Calculated properties

Nb5CoZn4 [P4/mmm]
functional: DFT (PBEsol)
transverse sound velocity v_t of the polycrystalline aggregate: 2.816 km/s
θ_D from the mean sound velocity: 379.4 K

FeCuSi [P63/mmc]
functional: DFT (PBEsol)
remark: not the ground state
transverse sound velocity v_t of the polycrystalline aggregate: 2.933 km/s
θ_D from the mean sound velocity: 440.8 K

S1 Te2 Zn3 [P1, no. 1]
functional: Stillinger-Weber (force field)
remark: doubtful: it relaxed to a cell whose proportions differ from the given one's by over 8%
transverse sound velocity v_t of the polycrystalline aggregate: 2.144 km/s
θ_D from the mean sound velocity: 249.9 K

TiIrGe [P-62m]
functional: DFT (r2SCAN)
transverse sound velocity v_t of the polycrystalline aggregate: 2.837 km/s
θ_D from the mean sound velocity: 381.3 K
observed: TiIrGe (Pnma): Debye temperature 399 K (polycrystal, calorimetric, T^3 term of low-temperature specific heat)

Al3 Au4 La1 [P4/mmm, no. 123], cell parameters taken from LaAu4Ga3
functional: HISS
transverse sound velocity v_t of the polycrystalline aggregate: 1.780 km/s
θ_D from the mean sound velocity: 219.4 K

I4 Li2 Sn1 [P-1, no. 2], P-1-ordered
functional: PET-OMAD-S+D3(BJ) (machine-learned potential)
transverse sound velocity v_t of the polycrystalline aggregate: 1.449 km/s
θ_D from the mean sound velocity: 155.6 K

Li4 O4 Ru1 [I4/m, no. 87]
functional: DFT (r2SCAN)
transverse sound velocity v_t of the polycrystalline aggregate: 3.144 km/s
θ_D from the mean sound velocity: 483.6 K

In4AlP4Sb [Imm2]
functional: DFT (r2SCAN)
transverse sound velocity v_t of the polycrystalline aggregate: 2.674 km/s
θ_D from the mean sound velocity: 298.9 K

TiCr2AlC2 [P63/mmc]
functional: DFT (PBEsol)
transverse sound velocity v_t of the polycrystalline aggregate: 5.145 km/s
θ_D from the mean sound velocity: 770.0 K

Br1 I2 Na3 [P1, no. 1], P1 ordering, 50% unlike pairs
functional: MACE-MPA-0 (machine-learned potential)
transverse sound velocity v_t of the polycrystalline aggregate: 0.681 km/s
θ_D from the mean sound velocity: 66.23 K

Cr1 Pt1 [Pmma, no. 51]
functional: DFT (PBEsol)
remark: not the ground state; doubtful
transverse sound velocity v_t of the polycrystalline aggregate: 3.109 km/s
θ_D from the mean sound velocity: 438.3 K

ordered AlP0.2As0.6Sb0.2 [Imm2, no. 44]
functional: DFT (PBEsol)
transverse sound velocity v_t of the polycrystalline aggregate: 3.228 km/s
θ_D from the mean sound velocity: 373.5 K

scandium tantalate (ScTaO4) [P1, no. 1]
functional: MACE-MPA-0+D3(BJ) (machine-learned potential)
transverse sound velocity v_t of the polycrystalline aggregate: 3.350 km/s
θ_D from the mean sound velocity: 489.6 K

Ga2 Se1 Si1 [I-42d, no. 122]
functional: PBEsol+D3
transverse sound velocity v_t of the polycrystalline aggregate: 2.743 km/s
θ_D from the mean sound velocity: 320.6 K

magnesium metagermanate (MgGeO3) [R3, no. 146], R3 ordering, 88% unlike pairs
functional: rigid-ion Morse (force field)
transverse sound velocity v_t of the polycrystalline aggregate: 4.634 km/s
θ_D from the mean sound velocity: 722.0 K
observed: MgGeO3 (ilmenite structure, R-3): transverse speed of sound 4.21 km/s (polycrystal)

As1 Ba1 O6 V1 [P-31c, no. 163]
functional: PET-MAD-S 1.6+D3(BJ) (machine-learned potential)
transverse sound velocity v_t of the polycrystalline aggregate: 3.033 km/s
θ_D from the mean sound velocity: 423.7 K

Cd1 Cu1 Ga1 S3 [Cm, no. 8], P1 ordering, 57% unlike pairs
functional: SevenNet-0 (machine-learned potential)
transverse sound velocity v_t of the polycrystalline aggregate: 2.231 km/s
θ_D from the mean sound velocity: 269.1 K

F6 In1 Mn1 V1 [P-31c, no. 163]
functional: PET-OMat-S (machine-learned potential)
transverse sound velocity v_t of the polycrystalline aggregate: 1.954 km/s
θ_D from the mean sound velocity: 249.7 K

Fe1 Ta5 [P4/mmm, no. 123]
functional: DFT (r2SCAN)
transverse sound velocity v_t of the polycrystalline aggregate: 2.074 km/s
θ_D from the mean sound velocity: 270.4 K

ordered MgPt2Al0.5Ga1.5 [C2/c, no. 15]
functional: PET-OMAD-S (machine-learned potential)
transverse sound velocity v_t of the polycrystalline aggregate: 1.766 km/s
θ_D from the mean sound velocity: 232.7 K

Li1 Pb2 Rb1 S3 [Cm, no. 8]
functional: DFT (r2SCAN)
remark: doubtful: it relaxed to a cell whose proportions differ from the given one's by over 8%
transverse sound velocity v_t of the polycrystalline aggregate: 1.281 km/s
θ_D from the mean sound velocity: 135.7 K

Ba2Mg6Si2Ge [Ima2]
functional: PET-OMat-S (machine-learned potential)
transverse sound velocity v_t of the polycrystalline aggregate: 3.069 km/s
θ_D from the mean sound velocity: 339.5 K

Co2 Ga1 Ir2 Mg1 Ti2 [P-4m2, no. 115]
functional: DFT (r2SCAN)
transverse sound velocity v_t of the polycrystalline aggregate: 2.814 km/s
θ_D from the mean sound velocity: 390.9 K

nickel trifluoride (NiF3) [Pm-3m, no. 221], cell parameters taken from TiF3
functional: DFT (r2SCAN)
transverse sound velocity v_t of the polycrystalline aggregate: 3.517 km/s
θ_D from the mean sound velocity: 460.9 K

Cr3 Cu2 Nb1 S8 [R-3m, no. 166]
functional: DFT (r2SCAN)
transverse sound velocity v_t of the polycrystalline aggregate: 3.144 km/s
θ_D from the mean sound velocity: 402.7 K

In1 N2 Zr1 [Imma, no. 74]
functional: MACE-MPA-0 (machine-learned potential)
transverse sound velocity v_t of the polycrystalline aggregate: 2.865 km/s
θ_D from the mean sound velocity: 408.0 K

FeCo9Pd2 [P3m1]
functional: DFT (PBEsol)
transverse sound velocity v_t of the polycrystalline aggregate: 2.913 km/s
θ_D from the mean sound velocity: 433.7 K

HfCo2Ga [Pm-3m]
functional: PET-OMat-S (machine-learned potential)
transverse sound velocity v_t of the polycrystalline aggregate: 2.438 km/s
θ_D from the mean sound velocity: 337.7 K

HfTiNi2Cu2In2 [I-4]
functional: MACE-MPA-0 (machine-learned potential)
transverse sound velocity v_t of the polycrystalline aggregate: 1.840 km/s
θ_D from the mean sound velocity: 243.9 K

ordered ZnTe0.25S0.25Se0.5 [P1, no. 1]
functional: Stillinger-Weber (force field)
transverse sound velocity v_t of the polycrystalline aggregate: 2.572 km/s
θ_D from the mean sound velocity: 298.8 K

Al3 Eu1 Mg1 [I-4m2, no. 119]
functional: hybrid DFT (HSE06)
transverse sound velocity v_t of the polycrystalline aggregate: 3.314 km/s
θ_D from the mean sound velocity: 382.8 K

CaP4 [P21/c]
functional: DFT (r2SCAN)
transverse sound velocity v_t of the polycrystalline aggregate: 3.330 km/s
θ_D from the mean sound velocity: 388.1 K